Computed values

Crystal; Space group; Case; measured; Method; Remark; V/N [Å^3/atom]
tetragonal MnFe2Ni3; P4/mmm, No. 123; -; -; PET-OMat-S (machine-learned potential); -; 12
trigonal MgHg2Zn3Te6; P3m1, No. 156; uniaxial [0001] strain of -2.4%; -; HSE; -; 32
rhombohedral Zn3In; R-3m, No. 166; -; -; GGA-PBEsol; -; 17
monoclinic KCuC2; C2/m, No. 12; -; KCuC2 (P42/mmc): volume 22.92 Å³/atom (diffraction); GGA-PBEsol; doubtful: it relaxed to a cell whose proportions differ from the given one's by over 8%; 22
Mg2ZrRh4In; P4/mmm; -; -; SCAN+rVV10; -; 15
tetragonal Sc2MnAgC; P4/mmm, No. 123; uniaxial [001] strain of +0.5%; -; GGA-PBEsol; -; 15
tetragonal Pd2AuCu; P4/mmm, No. 123; -; -; r²SCAN; -; 15
tetragonal HfSc3Ga4Sb4; I4mm, No. 107; -; -; r²SCAN-L; -; 22
tetragonal Ca3PbS4; P4/mmm, No. 123; at p = 8 GPa; -; MS1; -; 22
orthorhombic AgPtCuAl; Pmmm, No. 47; -; -; OFR2; -; 14
trigonal Hf2Ti2O; P-3m1, No. 164; -; -; HISS; -; 16
tetragonal CuAg2SnTe4; I-42m, No. 121; -; -; r²SCAN; -; 31
tetragonal Ta5Pd2; I4/mmm, No. 139; biaxially strained by +1.6% in the (001) plane; -; GGA-PBEsol; -; 17
Zr6AlGa2N3; C2/m; -; -; MACE-MPA-0 (machine-learned potential); -; 16
hexagonal disodium disulfide; P-6m2, No. 187; -; NaS (R-3m): volume 26.23 Å³/atom (diffraction); rSCAN; -; 22
cubic CsRb2Bi; Fm-3m, No. 225; -; -; HSE; -; 48
cubic perovskite strontium metasilicate; -; -; SrSiO3 (C2/c): volume 14.92 Å³/atom (293 K, diffraction); MACE-MPA-0+D3(BJ) (machine-learned potential); -; 10
zinc-blende mercuric telluride; -; -; volume 34.01 Å³/atom (diffraction); PET-OMat-S (machine-learned potential); -; 37
rhombohedral Ga3B2As4Sb; R3m, No. 160; -; -; r²SCAN; -; 20
tetragonal vanadium monoboride; I41/amd, No. 141; -; VB (Cmcm): volume 9.16 Å³/atom (295 K, diffraction); SCAN+rVV10; -; 9
monoclinic Nb4Pd; C2/m, No. 12; -; -; MACE-MPA-0 (machine-learned potential); -; 18
hexagonal calcium monotelluride; P63/mmc, No. 194; -; CaTe (Fm-3m): volume 31.93 Å³/atom (diffraction); PET-OMat-S+D3(BJ) (machine-learned potential); -; 32
hexagonal-diamond germanium; -; uniaxial [1-100] strain of +3%; unstrained Ge (Fd-3m): volume 22.64 Å³/atom (298 K, diffraction); r²SCAN; -; 23
rhombohedral BeHg2ZnTe4; R3m, No. 160; biaxially strained by -1.2% in the (10-10) plane; -; MACE-MPA-0 (machine-learned potential); -; 31